Computed values

r2SCAN meta-GGA gives AlB2-type lutetium diboride an a-axis length of 3.231 Å, a c lattice constant of 3.688 Å, a mass density of 9.791 g/cc, a nearest-neighbor distance averaged over all atoms of 2.118 Å and an average nearest-neighbor distance around Lu (CN = 12) of 2.623 Å. When LuB2 (P6/mmm) is measured, a = 3.246, c = 3.704 Å (hexagonal) and the density is 9.76 g/cm³ (AlB2 type, calculated from lattice constants).
GGA-PBEsol predicts that inverse perovskite Sc3InN has a D(E) averaged from about 0.4 eV below to about 0.4 eV above EF of 0.458 states/eV per atom, a polycrystalline shear modulus in the Voigt-Reuss-Hill approximation of 89.56 GPa, a Hill Young's modulus EH of 213.4 GPa, a c11 of 234.9 GPa, a c12 of 55.43 GPa and a c44 of 89.44 GPa.
PBEsol+U gives K2NiF2Br2 (#12) a maximum local spin moment of 1.710 Bohr magnetons.
r2SCAN meta-GGA gives Cs8AsPI2 (#12) a formation enthalpy of -0.9 eV/atom.
r2SCAN+D3(BJ)-ATM predicts that CdZn4Se4Te (#8) has a directional harmonic mean hole mass ⟨1/mh*⟩⁻¹ of 0.281 m_0.
r2SCAN+D3(BJ)-ATM predicts that h-TiAl2 (under biaxial strain of -2% in the (100) plane) has a D(E) averaged from about 0.2 eV below to about 0.2 eV above EF of 0.407 states/eV per atom, an energy difference ΔE with respect to the unstrained lattice of 10.13 meV/atom and a half-trace of the in-plane stress tensor (compression negative) of -5.393 GPa.
PET-OMAD-S (machine-learned potential) gives intermetallic Ag4Al (#87) a bulk modulus B0 of 111 GPa.
WC predicts that LiAgTe (Cmme) has a calculated minimum direct band gap of 2.247 eV.
GGA-PBEsol predicts that Ca2Au2Ag2SiGe3 (#5) has a mean atomic volume of 20 Å3/atom.
GGA-PBEsol gives intermetallic Ca2AgSn (#225) a D(E) averaged from about 0.2 eV below to about 0.2 eV above EF of 0.428 states/eV per atom and an average Fermi velocity of 5.822 10⁵ m/s.
r2SCAN meta-GGA gives Cs2SrSn2SeS3 (#8) a highest phonon frequency at q = 0 for the cell used in the calculation of 289.4 cm^-1 and an enthalpy of mixing ΔH_mix from the C2/m end members Cs2SrSn2Se4 and Cs2SrSn2S4 of 0.643 meV/atom.
r2SCAN+D3(BJ) predicts that Ti3Mo3AgAl (R3) has a D(E) averaged from about 0.2 eV below to about 0.2 eV above EF of 1.093 states/eV per atom.
GGA-PBEsol predicts that vanadium palladium nickel germanide (VPdNi2Ge2) (#99) (at p = 5 GPa) has a D(E) averaged from about 0.2 eV below to about 0.2 eV above EF of 0.905 states/eV per atom.
DFT-LDA predicts that strontium calcium titanium oxide (SrCaTi2O6) (#44) has a calculated minimum direct band gap of 2.244 eV.
HSE06 hybrid DFT predicts that intermetallic MgTiRuIr (#216) ((111) plane strained biaxially by +2%, remaining dimensions unchanged) has a softest optical mode frequency at q = 0 (negative if unstable) of 160.4 cm^-1.
rSCAN gives AlBAsSb (#25) (under uniaxial strain of +4.5% in the [001] direction) a D(E) averaged from about 0.2 eV below to about 0.2 eV above EF of 0.073 states/eV per atom.
GGA-PBEsol gives Mg2Cd2SeS3 (#25) an electron effective mass m* of 0.26 m_0.
HSE06 hybrid DFT gives SrCuO2 (Cmcm) (at 5 GPa) (remark: without LO-TO splitting) a highest Γ-point phonon frequency of 600 cm^-1. As measured, SrCuO2 (Cmcm) at ambient pressure has a highest zone-centre phonon of 580 cm⁻¹ (single crystal, polarized far-infrared reflectivity fit).
HSE06 hybrid DFT predicts that BSi2P (#122) has a directional harmonic mean hole mass ⟨1/mh*⟩⁻¹ of 0.293 m_0.
PET-MAD-S 1.6 (machine-learned potential) gives Cu2Te2Se (R-3m) a mean atomic volume of 22 Å3/atom.
GGA-PBEsol predicts that SnGe3Si8 (#156) has a c44 of 46.39 GPa, a Poisson's ratio from the Hill-averaged bulk and shear moduli of 0.245, an empirically estimated Vickers hardness of 7.401 GPa, a polycrystalline longitudinal sound velocity of 6.370 km s⁻¹, an aggregate shear-wave velocity VS of 3.701 km s⁻¹ and a θD^el of 438.3 K.
GGA-PBEsol gives intermetallic Mg2RhAl3 (#166) a ρ(300 K) of 15 μΩ·cm.
PBE0 predicts that 3R-molybdenum(IV) sulfide (#160) has a calculated E_gap of 2.3 eV.
HISS predicts that barium zinc fluoride (Ba2ZnF6) (#164) (under uniaxial strain of -0.75% in the [0001] direction) has a calculated minimum direct band gap of 9.492 eV.
GGA-PBEsol gives Ta4NbWC3 (P3m1) a bulk modulus B0 of 275 GPa.
HSE06 hybrid DFT predicts that MoWGe2Si2 (#12) has a D(E) averaged from about 0.2 eV below to about 0.2 eV above EF of 0.064 states/eV per atom.
GGA-PBEsol predicts that niobium telluride (Nb3Te4) (#176) has a D(E) averaged from about 0.4 eV below to about 0.4 eV above EF of 0.433 states/eV per atom.
DFT-LDA predicts that calcium scandium copper telluride (CaScCuTe3) (#63) has a formation enthalpy of -1.1 eV/atom.
LAK gives intermetallic MoNi4 (#87) a calculated E_gap of 0.0 eV. As measured, it has a band gap of 0 eV (metallic, no gap).
MACE-MPA-0 (machine-learned potential) predicts that BaLaAgS3 (Cmcm) (+3% uniaxial strain along [001]) has a mean atomic volume of 27 Å3/atom.
SevenNet-l3i5 (machine-learned potential) gives Cd2Sn2AsSb3 (C2) (+3% uniaxial strain along [100], other dimensions held) (remark: without LO-TO splitting) a highest Γ-point phonon frequency of 177 cm^-1.
PET-OMat-S (machine-learned potential) gives Heusler FeCo2Ga a mean atomic volume of 12 Å3/atom. Experimentally, FeCo2Ga (Fm-3m) has a volume of 11.80 Å³/atom (diffraction).